Computed values

compound & space group & case & observed & method & remark & result \\
\hline
Ba3W2O9 & R-3c & - & volume 14.77 Å³/atom (diffraction) & PET-OMAD-S (machine-learned potential) & - & mean atomic volume 14.6 Å3/atom \\
alpha′-InAg3 & Pm-3m, no. 221 & - & - & DFT-HSE06 & - & electronic DOS in a window of about ±0.4 eV centered on the Fermi energy 0.263 states/eV per atom \\
NbCrSr2O6 & C2/m, no. 12 & V_Sr^0, 30-atom cell, from the pure elements & - & DFT-r2SCAN & not the ground state & E_f 7.41 eV \\
HfSc5N4 & C2/m, no. 12 & - & - & DFT-PBEsol & - & ΔH_f -1.71 eV/atom \\